Calculated properties

a learned potential, harmonic, on a structure that the potential relaxed and DFT didn't run on alpha-sodium cobalt oxide finished: lowest Γ-point optical phonon frequency from a machine-learned potential (negative if imaginary) = 208 1/cm, MLIP highest zone-center phonon frequency without the non-analytical correction = 613 1/cm, lowest phonon frequency at cell-doubling wavevectors from a machine-learning potential (negative if imaginary) = 97 1/cm, wavenumber of the largest imaginary mode from a machine-learned force field (written as negative, 0 if absent) = 0 1/cm, phonon ω_max (MLIP) = 665 1/cm, average phonon frequency from a machine-learning interatomic potential = 408 1/cm; vs experimental value: highest zone-centre phonon = 586 cm⁻¹ (powder, Raman scattering)
r²SCAN+rVV10 run on CdIn2Sn2 (P-3m1, no. 164) finished: calculated density = 7.55 g/cm^3, energy relative to the most stable decomposition products = 92 meV/atom, energy of cohesion = 2.62 eV/atom, density of states at the Fermi level = 0.41 per eV per atom